DFT results

| compound | space group | case | method | atomic volume [Å³/atom] | experimental value |
|---|---|---|---|---|---|
| hexagonal Be2YN2Cl | P-6m2, hexagonal | - | DFT (PBE) | 11.9 | - |
| 1T-HfS2 | - | uniaxially strained by +2% along [1-100] | MACE-MPA-0+D3(BJ) (machine-learned potential) | 21.8 | - |
| orthorhombic TiSi2O6 | C222, orthorhombic | at a pressure of 2 GPa | rev-vdW-DF2 | 15.5 | - |
| SnPbSe2 | R-3m | -1.2% biaxial strain in the (10-10) plane | DFT (PBE) | 28.7 | - |
| Sn3S2Se4 | C2/m | - | optB88-vdW | 26.5 | - |
| monoclinic CoAgTe4 | P2/m, monoclinic | under biaxial strain of +0.75% in the (001) plane | rev-vdW-DF2 | 25.1 | - |
| monoclinic Si4CSn3 | Pm, monoclinic | - | MACE-MPA-0 (machine-learned potential) | 22.3 | - |
| orthorhombic CaTi2O4 | Cmcm, orthorhombic | uniaxially strained by +1.6% along [010] | PET-OMat-S (machine-learned potential) | 11.0 | unstrained CaTi2O4 (Cmcm): volume 10.87 Å³/atom (diffraction) |
| CoNiO2 | R-3m | -2.4% biaxial strain in the (0001) plane | rigid-ion Morse (force field) | 9.1 | - |
| orthorhombic Rb2CuCl4 | Cmce, orthorhombic | under biaxial strain of -1% in the (001) plane | DFT (PBEsol) | 26.9 | unstrained Rb2CuCl4 (Cmce): volume 28.70 Å³/atom (diffraction) |
| orthorhombic Y2AlSi2 | Immm, orthorhombic | - | PET-OMAD-S (machine-learned potential) | 19.8 | volume 20.17 Å³/atom (diffraction) |
| β-PtTi | - | - | MACE-MPA-0 (machine-learned potential) | 16.1 | volume 16.26 Å³/atom (diffraction) |
| Fe4Co | Fmmm | - | DFT (PBEsol) | 11.0 | - |
| trigonal ordered CuS0.5Se0.5 | P3m1, trigonal | uniaxially strained by -0.75% along [0001] | DFT (PBE) | 18.6 | - |
| orthorhombic TiTaGe2 | Pmm2, orthorhombic | - | PW91 | 16.7 | - |
| rhombohedral In2Ga2Sb3P | R3m, rhombohedral | under biaxial strain of +1% in the (0001) plane | PET-OMat-S (machine-learned potential) | 31.4 | - |
| trigonal Ti2VCN2 | P-3m1, trigonal | uniaxially strained by -0.8% along [0001] | PET-MAD-S 1.6 (machine-learned potential) | 9.4 | - |
| SMoO6 | P4/mbm | - | PET-OMat-S (machine-learned potential) | 11.1 | SMoO6 (C2/c): volume 14.08 Å³/atom (153 K, diffraction) |
| cubic ordered In0.75Al0.25P | P-43m, cubic | - | SevenNet-0 (machine-learned potential) | 24.9 | - |
| rhombohedral Sc2InHf2N5 | R-3m, rhombohedral | uniaxially strained by +2% along [11-20] | DFT (PBE) | 13.3 | - |
| monoclinic ordered WS1.75Se0.25 | Pm, monoclinic | - | PBE+D3(BJ) | 17.7 | - |
| Fe3SSe2 | P4/nmm | -1.6% biaxial strain in the (001) plane | rev-vdW-DF2 | 17.1 | - |
| rhombohedral BiSbSe2Te | R3m, rhombohedral | - | PET-OMAD-S+D3(BJ) (machine-learned potential) | 27.1 | - |
| tetragonal Sr2HfTiO6 | P4/mmm, tetragonal | uniaxially strained by -3% along [100] | DFT (PBEsol) | 12.6 | - |
| Ta3VW2N6 | Pmm2 | - | DFT (PBEsol) | 10.1 | - |
| orthorhombic Au3Ag3Sn2 | Pmm2, orthorhombic | at a pressure of 10 GPa | SevenNet-0 (machine-learned potential) | 18.3 | - |
| tetragonal LaCo9In2 | P4/mbm, tetragonal | - | DFT (PBE) | 14.2 | - |
| CdHgS2 | R3m | +0.5% uniaxial strain along [11-20] | Stillinger-Weber (force field) | 25.0 | - |
| Ni | Fm-3m | - | DFT (PBE) | 11.0 | volume 10.94 Å³/atom (diffraction) |
| monoclinic Al4PAsSb2 | Cm, monoclinic | under biaxial strain of +1% in the (100) plane | DFT (PBEsol) | 25.7 | - |
| monoclinic Ti2PtNiSi4 | Pm, monoclinic | under biaxial strain of -0.8% in the (001) plane | MACE-MPA-0 (machine-learned potential) | 14.6 | - |
| monoclinic WMoGeSi3 | Cm, monoclinic | under biaxial strain of +2% in the (001) plane | DFT (PBE) | 14.6 | - |